* BaSiO$_3$ (space group P2$_1$2$_1$2$_1$, No. 19): LDA calculated lowest direct bandgap 4.661 eV
* C$_{14}$H$_{16}$Cl$_2$N$_2$O$_6$ (space group P-1, No. 2), external pressure of 2 GPa: rVV10 volume 8.6 Å³/atom [experiment: C14H16Cl2N2O6 (P-1) at ambient pressure: volume 9.91 Å³/atom (180 K, diffraction)]
* CuAl$_2$S$_3$I (space group Cm, No. 8): TASK calculated lowest direct bandgap 2.672 eV
* Mn$_6$Co$_7$ (space group R-3m, No. 166): PBEsol (remark: doubtful: the run may have ended in a false, metastable or unconverged electronic or spin state) total magnetic moment per atom 1.60 μB/atom
* ordered LiCNSe$_{0.5}$S$_{0.5}$ (space group P1, No. 1), P1 ordering, 67% unlike pairs: r²SCAN (remark: doubtful: the cell isn't fully relaxed) m$_e$* 1.39 mₑ
* Fe$_5$CoNi (space group Cm, No. 8), ε$_{biax}$ = -4.5% in the (100) plane, all other strains zero: r²SCAN average nearest-neighbor distance 2.356 Å, shortest Ni–neighbor distance in the first coordination shell 2.366 Å, longest center-to-vertex distance in the Ni coordination polyhedron 2.856 Å
* LaH$_2$Br (space group R-3m, No. 166), applied [11-20]–[0001] shear of +1.5%: r2SCAN+D3(BJ) m$_e$* 2.37 mₑ
* V$_4$ZnC$_2$As (space group P-6m2, No. 187), -1.5% [11-20] uniaxial strain: HSE12s calculated energy band gap 0.00 eV
* NiAg5 (space group Cmmm): r²SCAN volume 16.1 Å³/atom
* Co$_2$HfSi$_2$ (space group I4/mmm, No. 139): r2SCAN+rVV10 (remark: doubtful: it includes the strain energy of another functional's geometry) formation energy -0.73 eV atom⁻¹
* Au$_8$Zn$_2$Al (space group C2/m, No. 12), -1% (100) biaxial strain: PBEsol volume 16.2 Å³/atom
* InRhCo$_2$C (space group P4/mmm, No. 123): PBEsol+DMFT largest long-lived d-shell local moment in the paramagnetic state 0.349 μB, largest unscreened (instantaneous) d-shell local moment 1.465 μB, m*/m$_{band}$ 1.724
* Ge$_2$Ga$_2$Te$_5$ (space group P-3m1, No. 164), ε$_{biax}$ = +1% in the (0001) plane, all other strains zero: rev-vdW-DF2 DOS within ~0.2 eV of E$_F$ 0.370 states/eV per atom, mean biaxial stress (tension positive) 0.999 GPa
* CoNi$_3$Cu$_2$ (space group P3m1, No. 156), +2.4% [11-20] uniaxial strain: PBEsol volume 10.8 Å³/atom
* LiTiRhSn (space group F-43m): MACE-MPA-0 (machine-learned potential) lowest optical-branch frequency at the BZ center (negative for an imaginary mode) 189.1 cm⁻¹
* PbGeTeO$_6$ (space group P-6c2, No. 188), same cell size and shape as BaGeTeO$_6$: MN12-SX calculated lowest direct bandgap 4.407 eV
* Ag$_3$Sn (space group P6$_3$/mmc, No. 194): SCAN+rVV10 volume 18.4 Å³/atom [experiment: Ag3Sn (Pmmn): volume 18.49 Å³/atom (diffraction)]
* Ta$_2$W$_6$NbCr (space group Amm2, No. 38): LDA DOS within ~0.2 eV of E$_F$ 0.461 states/eV per atom
* Co$_2$Pt$_4$AuCu (space group P4mm, No. 99), -1.5% (110) biaxial strain: r²SCAN volume 14.0 Å³/atom
* Hf3B4 (space group Immm): v2-sregTM (remark: doubtful: the average over energy may be far from the value at the Fermi level itself, and can even change the other way) DOS within ~0.2 eV of E$_F$ 0.344 states/eV per atom
* ordered Ga$_{0.625}$Al$_{0.375}$Te$_{0.125}$Se$_{0.875}$ (space group P3m1, No. 156): HSE06+D3 calculated energy band gap 1.21 eV
* AuInSn (space group R3m, No. 160): MS-PBEl DOS within ~0.2 eV of E$_F$ 0.428 states/eV per atom
* ordered PbSe$_{0.8}$Te$_{0.2}$ (space group P-6m2, No. 187): r²SCAN calculated lowest direct bandgap 1.056 eV
* CaSc$_2$Pt$_3$ (space group P4/mmm, No. 123): mBEEF DOS within ~0.2 eV of E$_F$ 0.535 states/eV per atom